Calculations on a neutral copper vacancy (V_Cu) (12-fold site) in Cu5AlP (space group No. 123) (supercell of 28 atoms) with OFR2 yield a density of states within about 0.4 eV of the Fermi level of 0.335 states/eV per atom.
With hybrid DFT (HSE06), we obtain for the (001) face of LaIrIn4 (space group No. 51) (14.9 Å slab) a work function of 3.39 eV.
Calculations on a neutral F vacancy in Sr2Cu2SSeF2 (space group P4mm) (32-atom cell) with DFT-PBEsol yield a calculated widest gap near the Fermi level of 0.617 eV and a calculated gap between filled and empty levels of 0.000 eV.
Calculations on the (100) face of BaPd2P4 (space group No. 139) (13.6 Å slab) with r2SCAN+rVV10 yield a work function of 4.27 eV.
With r2SCAN+D4, we obtain for a neutral francium vacancy (V_Fr) (7-fold site) in Fr2Se3 (space group No. 9) (supercell of 30 atoms) a net spin moment of the cell of 1 μB and a largest spin moment on one atom of 0.116 μB.
With hybrid DFT (HSE06), we obtain for the (100) face of K3OBr (space group No. 127) (18.2 Å slab) a mean distance to the nearest neighbour of 2.729 Å, a distance between the film's outermost nuclei of 17.25 Å and a shortest distance between two atoms of 2.384 Å.
With hybrid DFT (HSE06), we obtain for the (100) surface of Ba3Sr (space group C2/m) (9.2 Å film) (remark: doubtful: it includes the strain energy of another functional's geometry) a surface energy of 0.30 J/m².
With DFT (r2SCAN), we obtain for gallium-site tin (Sn_Ga) (14-fold site) in Rh2NiGa3 (space group No. 123) (1/12 substitution) a lattice constant a of 2.971 Å, a lattice constant c of 9.046 Å, a mean distance from the doped site to its 14 nearest neighbours of 2.794 Å and a change in volume per atom of 2.252 %.
Measurements on undoped ScVO4 (I41/amd) find an optical gap of 3.49 eV (77 K, lowest band of the luminescence excitation spectrum). Calculations on vanadium-site niobium (Nb_V) in ScVO4 (space group No. 63) (1/6 substitution) with hybrid DFT (HSE06) yield a calculated widest gap near the Fermi level of 4.799 eV and a calculated gap between filled and empty levels of 4.799 eV.
Calculations on ordered Mg0.5Cd0.25Hg0.25Se (space group No. 121) with hybrid DFT (HSE06) yield a formation energy of -0.97 eV per atom.
With optB88-vdW, we obtain for nickel-site cobalt (Co_Ni) in NiSeS (space group No. 198) (1/8 substitution) (remark: doubtful: it includes the strain energy of another functional's geometry) a substitution energy of -0.31 eV.
Calculations on Pt12GaPbAl2 (space group I4/mmm) with MACE-MPA-0 (machine-learned potential) yield a volume of 15.8 Å³ per atom.